At the HSE06 level, calcium ferrate(IV) (P2₁/c) shows a V/N of 10.6 Å3/atom.
According to r2SCANh, Ag₂₃CuS₈Br₈ (Cm) has a V/N of 22.1 Å3/atom.
According to r2SCAN, Ca8Gd15AuO32 (C2/m) has a V/N of 16.4 Å3/atom.
According to r2SCAN+rVV10, SrLaMgFeO6 (P21/m) has a V/N of 11.3 Å3/atom.
According to HSEsol, MgCd₇Zn₂₄Te₃₁S (R3m) has a V/N of 29.0 Å3/atom.
According to r2SCAN, HfZrN2Cl2 (R3m) has a V/N of 17.8 Å3/atom.
At the r2SCAN level, BaV₂WO₆ (P6̄2m) shows a V/N of 13.2 Å3/atom.
According to r2SCAN+U+rVV10, Mn3O2(TeO3)2 (C2/c) has a V/N of 13.6 Å3/atom.
At the r2SCAN level, RhPt₆Ge (Fm3̄m) shows a V/N of 15.0 Å3/atom.
According to r2SCAN, Cu3Zn2TaO6 (C2/m) has a V/N of 12.0 Å3/atom.
According to r2SCAN+rVV10, K₂Se₃S₂₂ (C2) has a V/N of 28.5 Å3/atom.
At the r2SCAN level, nickel monosilicide (Immm) shows a V/N of 12.5 Å3/atom. Experiment gives NiSi (Pnma) a volume of 12.15 Å³/atom (diffraction).